Calculated properties

LDA gives Pb1 Se1 Sn1 Te1 (#123) a mean atomic volume of 29.0 Å³/atom. HSE06@PBE predicts that Al1 B7 N8 (#187) has a calculated lowest direct bandgap of 4.211 eV. AM05 gives rutile hafnia a harmonic mean of the directional hole effective masses of 1.918 mₑ. GGA-PBEsol gives Ga3 W1 (#139) a theoretical density of 10.82 g/cc, a ⟨dNN⟩ of 2.686 Å, a lattice constant a of 3.798 Å, a unit-cell parameter c of 8.361 Å and an average nearest-neighbor distance at the 12-coordinate W site of 2.778 Å. LDA predicts that As3 P1 Sn6 (#166) (pressure: 1 GPa) has a calculated bandgap of 0.00 eV. LDA gives Cd1 Mg1 O4 Zn2 (#156) a conduction-band effective mass of 0.11 mₑ. MACE-MPA-0 (machine-learned potential) predicts that Ba2 O9 Pb1 Ti3 (#123) has a mean atomic volume of 12.9 Å³/atom. MACE-MPA-0 (machine-learned potential) gives Ag1 La1 O1 Te1 (#156) a mean atomic volume of 25.9 Å³/atom. GGA-PBEsol gives Al8 Fe4 Th1 (#139) a mean atomic volume of 14.6 Å³/atom. GGA-PBEsol gives Au1 Cu2 I3 (#156) (uniaxial strain ε = +2.4% along [11-20]) an avg. transverse strain εT of -0.857 %. GW (G0W0@PBE) predicts that magnesium telluride (#194) (pressure: 6 GPa) has a calculated lowest direct bandgap of 1.698 eV. In experiments on MgTe (F-43m) at ambient pressure, the band gap is 3.6 eV. GGA-PBE predicts that Al1 Mo1 (#65) has a calculated bandgap of 0.00 eV. revPBE predicts that MnFePtNi (Pmmm) (remark: not the ground state) has a magnetic moment of 1.57 μ_B/atom. r²SCAN gives O8 Sn1 Zr3 (#71) a formation energy per atom of -3.21 eV atom⁻¹. HSE predicts that selenium (#152) (biaxially strained by +1.5% in the (0001) plane, cell otherwise fixed) has a calculated bandgap of 1.18 eV. When unstrained Se (hexagonal selenium, P3121) is measured, the band gap is 1.8 eV (quoted experimental value). PBE+D3(BJ) predicts that Cu1 O2 Sn1 (#99) has a mean atomic volume of 15.6 Å³/atom. optB86b-vdW predicts that nickel(II) sulfide (#160) (fixed NiSe cell) has an electronic DOS in a window of about ±0.2 eV centered on the Fermi energy of 0.662 states/eV per atom. GGA-PBE gives Fe3 Pd1 Pt1 (#99) (fixed Fe3PtNi cell) an electronic DOS in a window of about ±0.2 eV centered on the Fermi energy of 0.825 states/eV per atom, a spin polarization near EF of -12.03 % and a largest single-site spin moment (m_max) of 2.800 μ_B. GGA-PBE gives Co1 Hf1 P1 Zr1 (#11) an electronic DOS in a window of about ±0.2 eV centered on the Fermi energy of 0.788 states/eV per atom. PBE+D3(BJ) predicts that W4Se5Te3 (Cm) (+3.6% shear strain between [100] and [010]) (remark: doubtful) has a conduction-band effective mass of 0.43 mₑ. GGA-PBEsol predicts that Al1 Ga3 P4 (#8) (remark: doubtful) has a conduction-band effective mass of 0.33 mₑ. PET-OMat-S (machine-learned potential) predicts that anti-CdI2-type tantalum hemicarbide (-1% biaxial strain parallel to (0001)) has a strain energy of 4.115 meV/atom and a half-trace of the in-plane stress tensor (compression negative) of -4.830 GPa. PBE+D3 predicts that antifluorite Li2Te (Fm-3m) has a harmonic mean of the directional hole effective masses of 0.453 mₑ. r²SCAN predicts that potassium chloride has a mean atomic volume of 31.0 Å³/atom. Measurements on it find a volume of 31.08 Å³/atom (298 K, diffraction).